DFT results

Zr2Nb3C2N3 (space group R3m) by PET-OMat-S (machine-learned potential) (remark: without LO-TO splitting) → highest optical phonon frequency at Γ 642 cm-1
Al2S3 (space group R-3c), +3% biaxial strain in the (0001) plane, other dimensions held by PBE (remark: without LO-TO splitting) → highest optical phonon frequency at Γ 370 cm-1
Mg₃S₂Te (space group #156) by r2SCAN (remark: without LO-TO splitting) → highest optical phonon frequency at Γ 377 cm-1
Ge₂Si₂Sr (space group #164) by r2SCAN (remark: without LO-TO splitting) → highest optical phonon frequency at Γ 330 cm-1
SiGe (space group Imm2), -2.25% biaxial strain in the (100) plane by GFN1-xTB (tight binding) (remark: without LO-TO splitting) → highest optical phonon frequency at Γ 441 cm-1 [measured: Si0.5Ge0.5 (diamond-type random alloy, Fd-3m): highest zone-centre phonon = 490 cm⁻¹ (film, 300 K, Raman scattering)]
WZ aluminium arsenide, with the lattice vectors of GaAs by PBE (remark: without LO-TO splitting) → highest optical phonon frequency at Γ 345 cm-1 [measured: unstrained AlAs (zinc blende, F-43m): highest zone-centre phonon = 363 cm⁻¹ (Raman)]
BiNaO₂ (space group #15) by r2SCAN (remark: without LO-TO splitting) → highest optical phonon frequency at Γ 495 cm-1
BCa₃O₃P (space group #194) by PBEsol (remark: without LO-TO splitting) → highest optical phonon frequency at Γ 1294 cm-1